First-principles data

Formula & Symmetry & Case & Method & Result & measured \\
\hline
AuIn & P4/mmm & - & DFT (PBE) & lattice constant a 3.776 Å; lattice constant c 2.977 Å; density 12.20 g/cm³; mean distance to the nearest neighbour 2.977 Å; shortest distance between two atoms 2.977 Å & - \\
TiMoTe4 & P-6m2 & antimony atom occupying a tellurium lattice site (Sb_Te) (next to 3 Mo), 1/16 substitution & rev-vdW-DF2 & lattice constant a 3.649 Å; lattice constant c 13.61 Å; mean distance from the doped site to its 3 nearest neighbours 2.764 Å; change in volume per atom -0.535 % & - \\
γ-molybdenum monocarbide & P-6m2 & tungsten atom occupying a molybdenum lattice site (W_Mo), 1/18 substitution & DFT (PBEsol) & lattice constant a 2.893 Å; lattice constant c 2.808 Å; mean distance from the doped site to its 6 nearest neighbours 2.181 Å; change in volume per atom 0.087 % & - \\
m-zirconium dioxide & - & - & DFT (PBE) & lattice constant a 5.192 Å; lattice constant b 5.245 Å; lattice constant c 5.380 Å; density 5.668 g/cm³; mean distance to the nearest neighbour 2.095 Å; β of the conventional cell 99.66 ° & a = 5.151, b = 5.212, c = 5.317 Å (high-resolution neutron powder diffraction, on the paper's own axes), density = 5.7 g/cm³ (baddeleyite, specific gravity) \\
TaWMo2 & Fm-3m & Ag substituting for Mo, 1 in 16 & DFT (PBEsol) & lattice constant a 6.342 Å; mean distance from the doped site to its 8 nearest neighbours 2.787 Å; change in volume per atom 0.292 % & - \\
ScIn3AlN5 & R3m & - & DFT (r2SCAN) & lattice constant a 3.428 Å; lattice constant c 42.25 Å & - \\
Ta2VC3 & Immm & - & DFT (PBEsol) & lattice constant a 3.079 Å; lattice constant b 4.362 Å; lattice constant c 9.211 Å; density 12.05 g/cm³; mean distance to the nearest neighbour 2.154 Å; shortest distance between two atoms 2.142 Å & - \\
Sc5InN6 & C2/m & - & DFT (r2SCAN) & lattice constant a 10.15 Å; lattice constant b 4.535 Å; lattice constant c 6.420 Å; density 5.019 g/cm³; mean distance to the nearest neighbour 2.235 Å; β of the conventional cell 108.5 ° & - \\